Calculated properties

* platinum disulfide (P-3m1), two-dimensional crystal, 1L: HSE ionization potential 7.10 eV
* cotunnite-type calcium hydride (010) surface (Pnma), 3.5 Å thin film: PBE0@PBE ionization potential 6.15 eV
* KAlF4 (I-4m2), (100) surface, 11.0 Å film: GGA-PBEsol ionization potential 8.78 eV
* Sb2SeTe2 (R3m), two-dimensional crystal, 1L: PBE+D3(BJ) (remark: doubtful) ionization potential 5.42 eV
* rhombohedral antimony selenide, two-dimensional crystal, 1L: DFT-LDA ionization potential 5.43 eV; vs experiment: Sb2Se3 (orthorhombic, Pbnm setting, Pnma): ionisation energy 5.13 eV ((100) face, XPS valence band edge and secondary electron cut-off)
* 4H diamond (C) (P63/mmc), (0001) surface, 12.4 Å film, hydrogen-capped: r²SCAN ionization potential 3.38 eV
* 1T-platinum diselenide, two-dimensional crystal, 2 monolayers: optB88-vdW ionization potential 5.07 eV
* Mo4Se4TeS3, sheet: GGA-PBE (remark: doubtful) ionization potential 5.32 eV
* MgZnPI (11-20) surface (P3m1), 8.5 Å thin film: GGA-PBE ionization potential 5.56 eV
* SnGe2 (11-20) surface (P3m1), H-terminated 6.3 Å slab: GGA-PBEsol ionization potential 4.59 eV
* hafnium silicate (110) surface (F-43m), 5.9 Å thin film: HSE ionization potential 8.90 eV
* Ge2SeTe (P21/m), two-dimensional crystal, 2 monolayers: revTPSS (remark: doubtful: the cells may differ in a second way, such as a distortion that only some of them made, so their differences needn't come from the stated change) ionization potential 4.27 eV
* In4AlAs5 (I-4m2), (100) surface, 6.4 Å film: r²SCAN ionization potential 5.15 eV
* Ga2TeSe (R3m), two-dimensional crystal, 1L: PBEsol+D3 (remark: doubtful) ionization potential 5.49 eV
* tungsten disulfide (P63/mmc), two-dimensional crystal, 2 monolayers: r²SCAN ionization potential 5.43 eV; vs experiment: WS2 (R3m): ionisation energy 5.74 eV (film, 1 layer)
* KNaTe (Pnma), (001) surface, 14.1 Å film: PBE+D4 ionization potential 3.58 eV
* CdSnO3, (0001) film, about 15 Å thick (on the ordered crystal's own axes), with Zn for the outermost Cd: PBE+D3 ionization potential 6.90 eV
* hexagonal gallium nitride (10-10) surface, 13.9 Å thin film: HSE06@PBE ionization potential 6.53 eV; vs experiment: GaN (P63mc): ionisation energy 7.5 eV (p-type; sum of electron affinity and band gap)
* InGaAlP3 (11-20) surface (P3m1), 6.0 Å thin film: GGA-PBE ionization potential 5.49 eV
* cristobalite-type germanium dioxide (001) surface (P41212), 9.1 Å thin film: GGA-PBE ionization potential 8.09 eV
* In4GaP5 (11-20) surface (R3m), 4.1 Å thin film: r²SCAN ionization potential 5.68 eV
* ZrSe2 (P21/c), (100) surface, 19.2 Å film: GGA-PBEsol ionization potential 5.55 eV; vs experiment: ZrSe2 (P-3m1): ionisation energy 6.12 eV (single crystal, (001) face, photoemission)
* Ga6Te2Se3S, two-dimensional crystal: GGA-PBE ionization potential 5.64 eV
* KRbAu2 (Fm-3m), (110) surface, 11.6 Å film: r2SCAN+rVV10 ionization potential 3.60 eV